First-principles data

Calculations on BaBiS2F (100) (space group P4/nmm) (8.4 Å thick) with HSE yield an E_vac − E_CBM of 3.85 eV. Calculations on Cd3S2Te (010) (space group Imm2) (19.3 Å thick) with GGA-PBEsol yield an E_vac − E_CBM of 4.51 eV. With HSE, we obtain for YBiO3 (0001) (space group R-3) (14.8 Å thick) an E_vac − E_CBM of 3.07 eV. Calculations on Sr2PtH6 (110) (space group Cmce) (7.7 Å thick) with N12-SX yield an E_vac − E_CBM of 1.35 eV. With r2SCAN+D3(BJ), we obtain for a 2D sheet of LiH2N (space group C2/c) (1 layer thick) an E_vac − E_CBM of 1.09 eV. With LDA, we obtain for PbF3 (001) (space group Fm-3m) (13.5 Å thick) an E_vac − E_CBM of 6.63 eV. With r²SCAN, we obtain for the (010) surface of NbVO5 (space group P21/m) (7.4 Å film) an E_vac − E_CBM of 5.03 eV. With LDA, we obtain for MgCdSSe (010) (space group Pm) (6.2 Å thick) an E_vac − E_CBM of 3.99 eV. Calculations on the (001) surface of In2ZrCl6 (space group C2/m) (22.9 Å film) with GGA-PBEsol (remark: doubtful: the cell may not be fully relaxed) yield an E_vac − E_CBM of 4.25 eV. Measurements on AgBr (Fm-3m) find an electron affinity of 3.5 eV (p-type). Calculations on the (001) surface of rock-salt AgBr (space group Fm-3m) (14.2 Å film) with r²SCAN yield an E_vac − E_CBM of 4.25 eV. With r2SCAN+rVV10, we obtain for Sc2Ag2SnS6 (010) (space group C2/m) (5.6 Å thick) an E_vac − E_CBM of 3.90 eV. Calculations on Ta2RuNiSn2 (110) (space group I-42d) (4.3 Å thick) with TASK yield an E_vac − E_CBM of 3.81 eV. With r2SCAN+D3(BJ)-ATM, we obtain for a 2D sheet of SnGeSSe3 (space group P21/m) (1 layer thick) an E_vac − E_CBM of 5.56 eV. With HSE, we obtain for a 2D sheet of SnZnS2 (space group P63mc) (1 layer thick) (remark: doubtful) an E_vac − E_CBM of 3.02 eV. With rev-vdW-DF2, we obtain for a 2D sheet of stibnite antimony trisulfide (space group Pnma) (2-layer-thick film) an E_vac − E_CBM of 4.40 eV. Calculations on Rb2NaRuF6 (110) (space group Fm-3m) (6.0 Å thick) with r2SCAN+D3(BJ) yield an E_vac − E_CBM of 3.27 eV. Calculations on the (100) surface of EuTiO3Cl (space group C2/m) (9.3 Å film) with HSE (remark: doubtful) yield an E_vac − E_CBM of 4.17 eV. In the lab, GeS (Pnma) shows an electron affinity of 4.11 eV (photoemission ionisation energy minus band gap). With rVV10, we obtain for a 2D sheet of germanium monosulfide (GeS) (space group P63mc) (2-layer-thick film) (remark: doubtful) an E_vac − E_CBM of 5.24 eV. With r2SCAN+D4, we obtain for InAlBP3 (11-20) (space group P3m1) (9.3 Å thick) an E_vac − E_CBM of 4.40 eV. Calculations on the (010) surface of YAlN2 (space group Pna21) (14.0 Å film) with r2SCAN+D3(BJ)-ATM yield an E_vac − E_CBM of 1.49 eV. Calculations on the (10-10) surface of Pb5SnS4Se2 (space group P-3m1) (7.3 Å film) with HSE yield an E_vac − E_CBM of 3.93 eV. With r2SCAN+rVV10, we obtain for Si2GeSn (100) (space group Fmm2) (hydrogen-terminated film, 12.1 Å thick) an E_vac − E_CBM of 3.82 eV. Calculations on the (010) surface of MgLa2ZrO6 (space group P21/c) (11.5 Å film) with HISS+SOC yield an E_vac − E_CBM of 1.66 eV. Calculations on Ba2SeTe (11-20) (space group R-3m) (19.0 Å thick) with r²SCAN yield an E_vac − E_CBM of 2.27 eV.